First-principles data

| Formula | Space group | Case | Theory | Remark | Result | experiment |
|---|---|---|---|---|---|---|
| V_N defect in the interface region of Si<sub>3</sub>N<sub>4</sub> on Si(001) | - | 0.3 Å into the amorphous Si3N4 from interface 1, total charge +1, reaction: among the atoms of the N vacancy + H2, a step that breaks H-H and forms Si-H, Si-N and Si-H | HISS | one path at one site in one model; not checked against measurements | energy of the final state relative to the initial state -2.54 eV | - |
| methylated a-SiO<sub>2</sub> slab modeling SiOCH, bearing 2.8 Si-CH<sub>3</sub> groups and 1.4 OH groups per nm² | - | reaction O-H* + Ru(EtCp)(NC4H4) → O-Ru(EtCp)* + pyrrole (Ru(EtCp)(NC4H4) = (ethylcyclopentadienyl)(pyrrolyl)ruthenium) at a full inhibitor layer of acetic acid (bound by AcOH + OH* → C2H3O2* + H2O; 0.7 per nm²), 1.45 nm² cell, gas at 10 Pa | transition-state theory on optB88-vdW//r²SCAN+rVV10 | not checked against measurements; no saddle was found; one patch of a glass that a learned potential made; the products lie above the transition state; the slab may have a lower form; with estimated vibrations | log10 of the reaction probability at 250 °C -11.2 | - |
| a-Al<sub>2</sub>O<sub>3</sub> slab with 7.2 surface OH per nm² | - | reaction O-H* + SiMe3Cl → O-SiMe3* + HCl (SiMe3Cl = chlorotrimethylsilane), 1.11 nm² cell | r²SCAN+rVV10 | this method missed its lab check on barriers; a lower path may exist; one patch of a glass that a learned potential made; other bonds change too; the slab has a lower form | reaction barrier from the adsorbed state 0.38 eV; energy of the transition state with respect to the separated reactants -0.32 eV; largest step barrier relative to a minimum on the path 0.70 eV | - |
| the aqueous cleavage of the Si-H bond of Si(GeH3)F2-H (a cluster model of SiGe) by F⁻ | - | 3 further explicit waters, etchant at 1 mol/L, associative path | ωB97M-V/SMD//B3LYP-D4 | this method missed its lab check | Gibbs energy of the fourth transition state relative to the separated reactants (Si-H breaks and 3 H transfers, 25 °C) 68.3 kJ/mol; relative Gibbs energy of the post-reaction complex (25 °C, separated reactants as zero) -106.2 kJ mol⁻¹ | - |
| AlAs | F-43m | interstitial lithium at a (110) antiphase domain boundary, after sliding sideways from the ideal structure, charge +1 | DFT-r2SCAN | - | nearest-neighbor distance of Li at the most stable fault site 2.501 Å; shortest interatomic distance to Li at a site far from the fault 2.48 Å | - |
| low-density amorphous structure of InGaZnO<sub>4</sub> at 5.53 grams per cubic centimetre | - | H atom (neighbours Ga at 1.63 Å (which has 3 O), Zn at 1.79 Å (4 O); nearest O at 2.59 and 2.59 Å) at an O vacancy holding one H (charge +1; as H on metal; the missing O was bonded to 1 Ga and 2 Zn; nearest metals Ga at 1.7 Å, Zn at 1.8 Å, Zn at 2.4 Å, Zn at 3.3 Å and Zn at 3.4 Å) | DFT-r2SCAN | such values missed their lab check, which had only other elements; a learned potential made the glass | NQCC C_Q for ²H 0.078 MHz; EFG tensor asymmetry 0.14 | - |
| Ru(0001) with one hcp-bound O atom per four top-layer Ru atoms (2×2 periodicity) | - | N atom (bonded to 2 H and N; donating an H bond to O) of intact adsorbed N2H4, coverage 0.99 per nm² | r²SCAN ΔSCF on r²SCAN+rVV10 geometries | not checked against measurements | ΔBE(N 1s) vs. N bonded to 2 H and N in N<sub>2</sub>H<sub>4</sub>(g) after adding Φ of the adsorbate-free surface -1.36 eV; ΔBE_initial(N 1s) vs N bonded to 2 H and N in gas-phase N<sub>2</sub>H<sub>4</sub> (adsorbate-free surface WF added) 1.60 eV; ΔBE_final-state(N 1s) relative to N bonded to 2 H and N in N<sub>2</sub>H<sub>4</sub>(g) after adding Φ of the adsorbate-free surface -2.96 eV | - |
| cubic BAs | F-43m | Ge on B's site, in the growth that favours it most, with chemical potentials relative to the elements of -0.18 eV for Ge and -0.24 eV for B | r²SCAN with HSE06 band edges | not checked against measurements | E<sub>form</sub> at the VBM (q = +1) 1.16 eV; E<sub>form</sub> (E<sub>F</sub> at midgap) 2.07 eV | - |
| a stack of Al2O3/SiO2 on Si(001) | - | interface 3, the second interface of SiO2 with Al2O3 | DFT-r2SCAN | one small model of the interface; the same calculation in HSE06 missed its lab check | valence band offset, VBM of amorphous SiO<sub>2</sub> minus VBM of amorphous Al<sub>2</sub>O<sub>3</sub> -0.47 eV; conduction band step going from amorphous SiO<sub>2</sub> up to amorphous Al<sub>2</sub>O<sub>3</sub> -1.52 eV | - |
| germanium dangling bond back-bonded to three germanium atoms near the interface of GeO<sub>2</sub> with Ge(001) | - | 1.5 Å into the Ge from interface 2, total charge 0, reaction: Ge• + H2 → Ge-H + H | RPBE + transition-state theory with a kT/h prefactor | one path at one site in one model; the released atom ends up bonded, not free; the reactants have a lower arrangement; not checked against measurements | base-10 logarithm of the zero-point-corrected forward rate in s⁻¹ at 125 °C 5.4; base-10 logarithm of the zero-point-corrected forward rate in s⁻¹ at 400 °C 8.7 | - |
| first transition state in the aqueous oxidation of the Si-Sn bond of SiH3-SnH3 (a cluster model of SiGeSn) by H2O2 | - | 3 further explicit waters, etchant at 1 mol/L, multistep oxidation; at this point: Si-O forms, Si-Sn breaks and H transfer | B3LYP-D4/C-PCM | - | d(Si–Sn) for the bond to the leaving group 3.168 Å; modulus of the imaginary frequency ω<sub>i</sub> 519 cm^-1; interatomic distance r(Si-O) for the developing bond 1.783 Å; angle of the bond being formed to the leaving-group bond 175 ° | - |
| surface reaction Ta(CH<sub>3</sub>O)<sub>3</sub>(NH<sub>3</sub>)* → Ta(CH<sub>3</sub>O)<sub>2</sub>(NH<sub>3</sub>)* + CH<sub>3</sub>O* on the N termination of ε-phase TaN(10-11) | - | - | rev-vdW-DF2 | this method missed its lab check | E<sub>TS</sub> − E<sub>IS</sub>, with the adsorbed reactant as initial state 0.49 eV | - |
| the gas-phase reaction Si2H6 → SiH3SiH + H2 | - | - | r²SCAN-D4//PBE0-D3(BJ) | the same calculation in ωB97M-V missed its lab check on main-group barriers; the saddle lies below the separated products | activation enthalpy ΔH‡ at 298 K, one step 198.3 kJ mol⁻¹ | - |
| amorphous In-Ga-Zn oxide (In:Ga:Zn = 4:2:3) | - | O atom (neighbours In at 2.07 Å (which has 5 O), In at 2.12 Å (6 O), In at 2.14 Å (6 O)), defect-free, quenched sample 3, 1 eV broadening, energy scale calibrated to ZnO's measured peak | LAK with a full core hole on r²SCAN geometries | not checked against measurements; a learned potential made the glass | O K-edge absorption cross section at the 1st of 4 peaks 1.00 Mb; X-ray absorption cross-section σ at the 2nd of 4 O K-edge peaks 0.57 Mb; maximum cross-section of the 3rd of 4 peaks in the O K-edge absorption spectrum 0.53 Mb; O K-edge absorption cross section at the 4th of 4 peaks 0.42 Mb | - |
| beta-Ga<sub>2</sub>O<sub>3</sub> | - | point defect Hg<sub>Ga</sub>, on the Ga site with 6 O neighbours at a mean 2.00 Å, net spin 1 μB at charge 0 and 0 μB at charge -1 | HISS | the host also self-traps holes; from an extrapolated curve; such barriers missed their lab check, and real ones can be far lower | height of the crossing point above the initial-state minimum in the configuration coordinate diagram, hole capture at q = -1 0.29 eV | - |
| hydroxylated monoclinic HfO2(-111), with 2.3 terminal OH and 2.3 bridging OH per nm² | - | Hf atom (in C3H8HfN; bonded to N, and to 3 O of the surface) of the adsorbed product of the step O-H* + (O)2Hf(NEtMe)2* → (O)3Hf(NEtMe)* + HNEtMe (earlier: Hf(NEtMe)4 binds at O-H and loses NEtMe as HNEtMe, then the grafted group loses NEtMe as HNEtMe to another O-H), coverage 0.76 per nm² | PBEsol ΔSCF on r²SCAN+rVV10 geometries | not checked against measurements; the product may have lower forms; less sure for a transition metal in a compound | Hf 4f7/2 XPS chemical shift vs. Hf bonded to 4 N in TEMAHf vapor 0.69 eV | - |
| Si(111) with one F bonded to every outermost Si atom | - | etch step (*Si)SiF3 + F(g) → *Si• + SiF4(g) (F• breaking the last Si-Si back bond; once the site has reacted with 2 F2), 1.15 nm² cell | HSE06-D3(BJ)//r²SCAN+rVV10 | this method missed its lab check on barriers; an adsorbed atom starts beneath the surface; its electronic state is in doubt; no saddle was found; semilocal DFT tends to lower or remove radicals' barriers | largest cumulative energy rise from any state to a later one on the reaction and desorption pathway 0.34 eV | - |
| amorphous SiO<sub>2</sub> film on amorphous InGaZnO<sub>4</sub> | - | Zn atom (bonded to 1 H at 1.90 Å and 3 O at 1.91 to 1.99 Å; bonded to the added H; 1.1 Å into the amorphous InGaZnO4 from the interface) at an O vacancy with added H (charge +1; 0.4 Å into the amorphous SiO2 from the interface) in a stack | PBEsol ΔSCF on HSE06 geometries | atoms' shifts narrowly missed their lab check; one small model of the interface | Zn 2p BE shift (reference: mean peak position inside the amorphous InGaZnO<sub>4</sub>, defect absent) 0.59 eV; Zn 2p initial-state shift with respect to the average binding energy in the interior of the amorphous InGaZnO<sub>4</sub> without the defect 0.62 eV; final-state contribution to the Zn 2p core-level shift relative to the mean line inside defect-free amorphous InGaZnO<sub>4</sub> -0.03 eV | - |
| clean Mo(110) | - | Cl atom (bonded to Si, and to Mo of the surface) of intact adsorbed SiMe3Cl, coverage 0.89 per nm² | PBEsol ΔSCF on r²SCAN+rVV10 geometries | its lab check passed, but had no case like this; at best metastable, as a reacted form is lower | Cl 2p3/2 core-electron binding energy (CEBE) from E<sub>F</sub> on a scale anchored to one measured line 200.00 eV | - |
| a free-standing (101) film of 5 cation layers cut from monoclinic (P21/c) Hf0.5Zr0.5O2 | - | Hf and Zr in alternate planes, bare | HSE06 on r²SCAN+rVV10 geometries | not checked against measurements; the k-mesh can miss a band edge | electron affinity E<sub>ea</sub> of the termination with the higher vacuum energy, using the bulk conduction band edge 2.67 eV; E<sub>ea</sub> relative to the bulk conduction-band edge (face with the lower vacuum energy) 1.92 eV | - |
| arsenic-doped germanium (Fd-3m) with a substitutional dopant concentration of 2.0×10²⁰ cm⁻³ (0.463 at.%) | - | periodic array of neutral dopants, at the undoped r2SCAN lattice, no spin-orbit coupling, conduction band edge taken at L | LAK on r²SCAN geometries | not checked against measurements | free electrons per dopant 1 | - |
| Cu lattice-matched in-plane to an Fe(100) substrate | - | - | r²SCAN+rVV10 | - | biaxial coherency strain relative to the film's own unstrained face-centered cubic (100) plane (positive in tension) 13.4 %; ε<sub>∥</sub> relative to bcc (100) at the same atomic volume (+ tensile, − compressive) 1.0 % | - |
| the gas-phase silylation BCl3 + SiH4 → BCl2SiH3 + HCl | - | - | ωB97X-D3(BJ) | - | d(B–Si) of the new bond in the first product 2.02 Å; Mayer bond order of the first product's new boron–silicon bond 0.96; charge on B in the first product from Hirshfeld population analysis 0.07 e; H-Cl bond length in the second product (bond formed by the reaction) 1.28 Å; Mayer bond order between the newly bonded H and Cl atoms in the second product 0.99 | - |
| bare Pt(111) | - | reaction Mo(NtBu)2(NMe2)2 → Mo(NtBu)2(NMe2)* + NMe2* (Mo(NtBu)2(NMe2)2 = bis(tert-butylimido)bis(dimethylamido)molybdenum), 1.07 nm² cell, gas at 10 Pa | transition-state theory on r²SCAN+rVV10 | this method missed its lab check on sticking probabilities; its electronic state is in doubt; the saddle may be that of another motion | lg(A/s⁻¹) for the forward reaction of the adsorbed reactant, T = 250 °C 13.1; common logarithm of the forward reaction rate coefficient (per second, from the adsorbed state) at 250 °C 9.6 | - |
| MoI<sub>3</sub> adsorbed on the Mo/N-terminated (001) surface of β-Mo<sub>2</sub>N | - | - | rev-vdW-DF2 | this method missed its lab check; some starts fell apart, so it may be short-lived | adsorption energy ΔE<sub>ads</sub> (exothermic negative) -5.71 eV; E<sub>f</sub> [reference phases: Mo(s), HI(g), H<sub>2</sub>(g)] -4.83 eV | - |
| wz-Al<sub>0.67</sub>Sc<sub>0.33</sub>N with a cation-site Ga concentration of 50% | - | stress-free, one quasi-random Ga24Sc16Al8N48 cell, uniform polarization reversal through the layered hexagonal structure | DFT (LDA) | not checked against measurements | ferroelectric switching barrier 155.6 meV per formula unit; energy offset of the reversed-polarization state from the starting state, without dopant migration 0.7 meV per formula unit | - |
| amorphous oxide of Ga and Zn in the atomic ratio 1:2 | - | Zn atom (bonded to 4 O; 3.68 Å from the defect) at an O vacancy holding two H (charge 0; as two H on metals; the missing O was bonded to 1 Ga and 3 Zn; nearest metals Zn at 1.6 Å, Ga at 1.9 Å, Zn at 1.9 Å, Zn at 3.0 Å and Zn at 3.2 Å) | LAK on r²SCAN geometries | such values missed their lab check; a learned potential made the glass | ⁶⁷Zn quadrupole coupling constant (C_Q) 10.3 MHz | - |
| C54 TiSi<sub>2</sub> | - | - | rev-vdW-DF2 in VASP | - | enthalpy of formation -0.55 eV/atom | formation enthalpy -170 kJ/mol (give or take 0.029, by high-temperature calorimetry) |
| Ruddlesden-Popper Sr5Ti4O13 | - | stress-free, space group Ccce, the ideal Ruddlesden-Popper cell's axes a ≤ b | r²SCAN+rVV10 | not checked against measurements | average bond angle at the anions bridging octahedra 177.0 ° | - |
| (100)-oriented Si<sub>0.5</sub>Ge<sub>0.5</sub> in the 2×1 dimer reconstruction with one chemisorbed H at every dimer atom | - | O atom (in CH3O2; bonded to H and C) of reacted HCOOH (turned into CH3O2 (with H from the slab, on Si)), coverage 0.82 per nm² | PBEsol ΔSCF on r²SCAN+rVV10 geometries | one random arrangement of the alloy; other products may be lower | O 1s core ionization energy (relative to the vacuum level of the surface with no adsorbate, calibrated using one experimental peak) 537.41 eV | - |
| H atom transfer from adsorbed Nb(CH<sub>3</sub>)<sub>2</sub> to the Si-terminated NbSi<sub>2</sub>(10-12) surface, leaving Nb(CH<sub>2</sub>)(CH<sub>3</sub>)* | - | - | harmonic transition-state theory on optB88-vdW//rev-vdW-DF2 | the same calculation in rev-vdW-DF2 missed its lab check on barriers; a bond is so stretched that an adsorbate may be little more than its pieces | log10(k<sub>f</sub>/s⁻¹) at 200 °C 4.6; log10(k<sub>f</sub>/s⁻¹) at 300 °C 6.0; log10(k<sub>f</sub>/s⁻¹) at 400 °C 7.0 | - |
| the first transition state in the aqueous cleavage of the Sc-O bond of ScF2(H2O)-OSc(OH)2(H2O) (a cluster model of Sc2O3) by HF with H3O⁺ | - | 3 further explicit waters, etchant at 1 mol/L, its parts already together, a path on which the metal first binds the new group; at this point: Sc-F forms | B3LYP-D4/C-PCM | - | d(Sc–O) for the bond to the leaving group 2.053 Å; modulus of the imaginary frequency ω<sub>i</sub> 96 cm^-1; interatomic distance r(Sc-F) for the developing bond 2.960 Å; angle of the bond being formed to the leaving-group bond 86 ° | - |